Simulation summary

Within r2SCAN+rVV10, Na2LiLaCl6 (R3, no. 146) is found to have an electron density of states mass of 46 m_e, an effective density of conduction states at 300 K of 7.9e+21 per cm³, a distance to the next conduction band of 0.04 eV, a hole mass of 8.6 m_e, a hole density of states mass of 14 m_e and an effective density of valence states at 300 K of 1.3e+21 per cm³.
(H3O)SbBr6·2H2O (P21/c, no. 14) was studied in r2SCAN+rVV10, where its electrons per atom (filled shells, Sb 5s) equals 1.4, its band centre from the valence band top (filled shells, Sb 5s) equals -9.85 eV, its electrons per atom (filled shells, Sb 5p) equals 1.8, its band centre from the valence band top (filled shells, Sb 5p) equals -3.98 eV, its electrons per atom (filled shells, O 2p) equals 5.0 and its band centre from the valence band top (filled shells, O 2p) equals -5.39 eV.
Within r2SCAN, CsWO2F3 (Imma, no. 74) is found to have an electron density of states mass of 5.8 m_e, an effective density of conduction states at 300 K of 3.5e+20 per cm³, a distance to the next conduction band of 0.03 eV, a hole mass of 4.5 m_e, a hole density of states mass of 7.6 m_e and an effective density of valence states at 300 K of 5.2e+20 per cm³.
CrCoRu (P21/m, no. 11) was studied in r2SCAN, where its mean Bader charge (Cr) equals 0.73 e, its mean Bader charge (Co) equals -0.13 e and its mean Bader charge (Ru) equals -0.60 e.
CaO2 (Pna21) was studied in r2SCAN, where its mean Bader charge (Ca) equals 1.60 e and its mean Bader charge (O) equals -0.80 e.
Within r2SCAN + SOC, C12H11N3O7 (P-1, no. 2) is found to have a valence spin splitting of 0.00 meV, a valence spin splitting coefficient α of 0.00 eV Å, a conduction spin splitting of 0.00 meV and a conduction spin splitting coefficient α of 0.00 eV Å.
PSe2 (C2/m) was studied in r2SCAN+rVV10, where its electron effective mass equals 0.34 m_e.
Within r2SCAN, MnFe4IrSi2 (P-4m2, no. 115) is found to have a mean interband ε2 from 800 to 2500 nm of 29.
Zn2FeSbO6 (P21/m, no. 11) was studied in r2SCAN+U, where its electron effective mass equals 0.34 m_e.
K4NaCuO2Se (P4/mmm, no. 123) was studied in r2SCAN+rVV10, where its electron density of states mass equals 0.62 m_e, its effective density of conduction states at 300 K equals 1.2e+19 per cm³, its distance to the next conduction band equals 1.47 eV, its hole mass equals 5.7 m_e, its hole density of states mass equals 10 m_e and its effective density of valence states at 300 K equals 8.1e+20 per cm³.
CsK2SbF6 (R3, no. 146) was studied in HSE06, where its theoretical least direct gap equals 5.80 eV, its theoretical band gap with spin-orbit coupling equals 5.78 eV and its theoretical least direct gap with spin-orbit coupling equals 5.78 eV.
Within HSE06, BaGe7P12 (R-3) is found to have a theoretical least direct gap of 1.73 eV and a theoretical band gap with spin-orbit coupling of 1.62 eV. As measured, it has a band gap of 1.6 eV (powder, diffuse reflectance).
YPu3Te4 (Cmmm) was studied in r2SCAN+rVV10, where its sizes of spin moments (with spin-orbit coupling, Pu) equals 5.11 μB and its net spin moment (with spin-orbit coupling) equals 5.69 μB per formula unit.
Within r2SCAN, NiRh2Ir3 (C2/c) is found to have a volume of 13.6 Å³/atom.
Ca3Ni3(AsO4)4 (P21/c) was studied in r2SCAN+U shifted to the HSE06 gap, where its onset of direct absorption at 1 per μm equals 4.18 eV, its theoretical onset above band gap equals 0.35 eV, its onset of direct absorption at 10 per μm equals 5.91 eV, its direct absorption at 589 nm equals 0.00 per μm and its efficiency of an ideal solar cell 0.5 μm thick by direct absorption equals 0.0 %.
Rb5O2Cl2 (C2/m) was studied in HSE06, where its theoretical band gap equals 0.00 eV.